First-principles data

When LaZrNO₂ in I2₁2₁2₁ is calculated with rev-vdW-DF2, the electron effective mass is 0.60 electron masses.

When Pt₃Ni₃Ge₄ in Cm (at a pressure of 5 GPa) is calculated with BLYP, the density of states within about 0.2 eV of the Fermi level is 0.418 states/eV per atom.

We ran PBEsol on Li₃NbO₄ in I-42m and found that its electron effective mass is 2.47 electron masses.

When BaTi₂O₅ in C2/m (at a pressure of 4 GPa) is calculated with PBEsol, the electron effective mass is 0.81 electron masses.

When Mg₂Hg₄SSe₅ in P3m1 (ε_biax = -3% in the (0001) plane, all other strains zero) is calculated with PBEsol+D3, the theoretical band gap is 0.00 eV.

When Sn₃O₄ in P2₁/c (uniaxial [001] strain of +0.75%) is calculated with r2SCAN+rVV10, the longest distance from O to its first shell of neighbours is 2.116 Å and the mean transverse strain is -0.303 %.

We ran r2SCAN on HfZrSiP in P-6m2 and found that its theoretical band gap is 0.00 eV.

When Hg₂SnGeBi₃P in P1 is calculated with PBEsol, the volume is 31.4 Å³ per atom.

We ran HSE06 on Au₃Ni₄In₂ in C2/m (ε_biax = -1% in the (001) plane) and found that its volume is 14.7 Å³ per atom.

We ran r2SCAN on InAl3P4 in P-4m2 (remark: doubtful) and found that its electron effective mass is 0.33 electron masses.

We ran r2SCAN on Pb₃CdSnTe₅ in R-3m (R3m configuration, 14% heteroatomic pairs) and found that its volume is 32.9 Å³ per atom.

We ran r2SCAN on CuGeP₂ in Pmm2 and found that its volume is 18.5 Å³ per atom.

We ran TASK on Rb2SnH5F in I4mm (+2.25% uniaxial strain along [100]) and found that its onset of strong absorption (10 per μm) is 6.620 eV, its reflectance at 589 nm is 4.601 %, its refractive index at 589 nm is 1.546, its extinction coefficient at 589 nm is 0.000, its refractive index at 193 nm is 1.935 and its extinction coefficient at 193 nm is 0.061.

We ran PBEsol+DMFT on CoSc2O in R-3m (-1% uniaxial strain along [0001]) and found that its largest lasting moment of a d shell in the paramagnet is 0.266 μB, its largest instantaneous moment of a d shell is 1.427 μB and its mass enhancement of the quasiparticles is 1.292.

We ran PET-OMat-S (machine-learned potential) on LaAuInGa₂ in Imm2 and found that its formation energy is -0.60 eV per atom.

We ran r2SCAN on InAl5PSb5 in P3m1 and found that its volume is 28.8 Å³ per atom.

When BaSrSbBr in R3m (in the BaSrSbI lattice) is calculated with PBEsol+D3(BJ), the theoretical band gap is 0.92 eV.

When NbPtSTe₃ in P3m1 is calculated with LDA, the theoretical band gap is 0.00 eV.

We ran PET-OMat-S (machine-learned potential) on Cr2NbWN4 in P3m1 (+1.6% biaxial strain in the (0001) plane) and found that its volume is 11.7 Å³ per atom.

We ran r2SCAN on In₂Se in P-3m1 and found that its bulk modulus is 29 GPa.

We ran PET-OMat-S (machine-learned potential) on Mg₄PbP₂Sb₂ in P4/mmm (remark: without LO-TO splitting) and found that its highest zone-center phonon is 356 cm⁻¹.

Experimentally, ZnS (F-43m) has a volume of 19.09 Å³/atom (diffraction). When zinc-blende ZnS is calculated with Stillinger-Weber (force field), the volume is 19.7 Å³ per atom.

We ran PBEsol on TaCo in Pm-3m (remark: not the ground state) and found that its density of states within about 0.2 eV of the Fermi level is 1.231 states/eV per atom, its mean Fermi velocity is 2.527 10⁵ m/s, its spin polarisation near the Fermi level is -8.19 %, its shear modulus (Hill average) is 23.11 GPa, its Young's modulus (Hill average) is 66.29 GPa and its elastic constant C11 is 171.1 GPa.

When CO₂ in P4₂/mnm (at a pressure of 0.5 GPa) is calculated with LDA, the electron effective mass is 0.93 electron masses.

We ran HSE06 on SrPbGe₂O₆ in Fm-3m and found that its volume is 11.1 Å³ per atom.

When MgAl₃ in I4/mmm (in the VAl₃ lattice) is calculated with r2SCAN, the mean distance to the nearest neighbour is 2.646 Å and the mean distance from the Mg site to its 12 nearest neighbours is 2.737 Å.

We ran rev-vdW-DF2 on ordered AlSn₀.₅Ge₀.₅SbTe₄ in Pm and found that its formation energy is -0.22 eV per atom.

When KBaP in F-43m is calculated with PBEsol, the shear modulus (Hill average) is 12.41 GPa, the Young's modulus (Hill average) is 32.22 GPa, the elastic constant C11 is 50.42 GPa, the elastic constant C12 is 14.64 GPa and the elastic constant C44 is 9.68 GPa.

As measured, NiTiO3 (R-3) has a volume of 10.11 Å³/atom (diffraction). When NiTiO₃ in R32 (R32 configuration, 12% heteroatomic pairs) is calculated with SevenNet-0 (machine-learned potential), the volume is 10.7 Å³ per atom.

We ran LDA on C₁₀H₄Cl₂N₄Se₄ in P2₁/c (remark: doubtful: it includes the strain energy of another functional's geometry) and found that its formation energy is 0.10 eV per atom.

When Sc₂RuCu in Fm-3m is calculated with HSE06, the formation energy is -0.54 eV per atom.

When C₂H₆N₁₀O₂ in P-1 (at a pressure of 3 GPa) is calculated with evGW0@r2SCAN, the theoretical smallest direct gap is 5.888 eV.